First-principles data

compound  symmetry  system  measured  method  remark  theoretical Eg [eV]
SnSiS₂Se₂  P1̄, no. 2  -  -  HSE06+D3  -  0.5
(010)-oriented Ag₂Cu₇Al₃ surface  Imm2, no. 44  11.1-Å-thick slab  -  DFT (PBEsol)  -  0.0
RbLiTe  P4/nmm  -  -  DFT (PBEsol)  -  2.3
BiSbSeTe₂  R3m, no. 160  two-dimensional (2D) nanosheet, 3L  -  HSE06 hybrid DFT  -  0.7
(311)-oriented L12 NbRh₃ surface  -  5.8-Å-thick slab  -  DFT (PBEsol)  -  0.0
Sc₆Se₂Te₃S  C2, no. 5  -  -  HSE06 hybrid DFT  -  0.2
TiCo  Cmcm  (001) surface, 4.0 Å film  bulk TiCo (Pm-3m): band gap 0 eV (a metal, no gap)  HSE06 hybrid DFT  -  0.0
Sr2PdAg  -  (110) film, about 13 Å thick, with Cu for the outermost Ag  -  HSE06 hybrid DFT  -  0.0
(110)-oriented Zr₂TiNi surface  P4mm, no. 99  8.7-Å-thick slab  -  r2SCAN meta-GGA  -  0.0
(100)-oriented SrCa₂Pd₂ surface  P4/mbm, no. 127  15.8-Å-thick slab  -  r2SCAN+SOC  -  0.0
(010)-oriented Ba₂Cu₂BiS₅ surface  C2/m, no. 12  8.1-Å-thick slab  -  HSE06 hybrid DFT  -  0.0
Sr6IrRhC6P4N2  Pm  -  -  PBEsol+DMFT  -  0.3
(001)-oriented SC16 gallium arsenide surface  -  10.4-Å-thick slab  bulk GaAs (phase not stated): band gap 1.42 eV (300 K, from Varshni fit)  HSE06 hybrid DFT  -  1.2
NbVO₅  P2₁/m, no. 11  -  -  DFT (PBEsol)  -  1.7
YRuSn3  I4mm  -  -  r2SCAN meta-GGA  -  0.0
Hf₆CoPt  Pm3̄, no. 200  -  -  BEEF-vdW  -  0.0
(110)-oriented ordered Mg₀.₅Zn₀.₅Sc surface  P4mm, no. 99  11.1-Å-thick slab  -  HSE06 hybrid DFT  -  0.0
manganese(II) bromide  P6₃mc, no. 186  two-dimensional (2D) nanosheet, thickness 1 layer  MnBr2 (P-3m1): band gap 5.1 eV (film, 2 layers, 1.7 K, scanning tunnelling spectroscopy)  rev-vdW-DF2  -  1.3
Zr₅CN₄  Immm, no. 71  -  -  GAM  -  0.0
YGaAl₂  P4/mmm, no. 123  -  -  MS-B86bl  -  0.0
Ga₂AlAsSe₃  Cm, no. 8  -  -  HSE12  -  1.6
YbPdIr  Imma  -  -  optB88-vdW  4f levels left out  0.0
VO2  Cmcm  (110) surface, 9.3 Å film  bulk VO2 (P21/c): band gap 0.7 eV (300 K)  DFT (PBEsol)  -  0.0
Li2CuTaTe4  P-42m  -  -  GW (G₀W₀@HSE06)  -  2.6